{"compound": "thorium ruthenium germanide (ThRu₂Ge₂)", "space_group": "I4/mmm", "method": "DFT-r2SCAN", "atomic volume [A^3/atom]": 18.2}
{"compound": "NaInW2O8", "space_group": "I-4", "method": "PET-MAD-S 1.6 (machine-learned potential)", "atomic volume [A^3/atom]": 12.0, "observed": "NaInW2O8 (P2/c): volume = 12.27 Å³/atom (diffraction)"}
{"compound": "magnesium cadmium copper oxide (MgCdCu₂O₄)", "space_group": "P4mm", "system": "P = 5 GPa", "method": "r2SCAN+rVV10", "atomic volume [A^3/atom]": 11.4}
{"compound": "pyrite-type PdSe₂", "method": "PET-MAD-S 1.6 (machine-learned potential)", "atomic volume [A^3/atom]": 20.5, "observed": "PdSe2 (Pbca): volume = 21.20 Å³/atom (diffraction)"}
{"compound": "strontium zirconium titanium oxide (Sr₂ZrTiO₆)", "space_group": "Amm2", "method": "DFT-PBEsol", "atomic volume [A^3/atom]": 13.1}
{"compound": "niobium molybdenum sulfide (NbMoS₄)", "space_group": "P-6m2", "system": "under uniaxial strain of +1.5% in the [11-20] direction", "method": "GFN1-xTB (tight binding)", "atomic volume [A^3/atom]": 17.2}
{"compound": "HInO₂", "space_group": "Pmn2₁", "method": "PET-OMat-S+D3(BJ) (machine-learned potential)", "atomic volume [A^3/atom]": 10.2, "observed": "volume = 9.80 Å³/atom (diffraction)"}
{"compound": "MoWGeSi₃", "space_group": "P4mm", "system": "+1.2% equibiaxial strain in (001)", "method": "DFT (LDA)", "atomic volume [A^3/atom]": 13.8}
{"compound": "HfSnO4", "space_group": "Pmmn", "method": "MACE-MPA-0 (machine-learned potential)", "atomic volume [A^3/atom]": 11.5}
{"compound": "IrPdGe", "space_group": "P4/nmm", "method": "DFT-PBEsol", "atomic volume [A^3/atom]": 15.4}
{"compound": "scandium indium aluminum nitride (Sc₂InAlN₄)", "space_group": "P3m1", "method": "PET-OMAD-S (machine-learned potential)", "atomic volume [A^3/atom]": 13.5}
{"compound": "molybdenum cobalt nickel silicide (MoCoNiSi₆)", "space_group": "I4mm", "system": "-1.5% equibiaxial strain in (001)", "method": "DFT-PBE", "atomic volume [A^3/atom]": 13.8}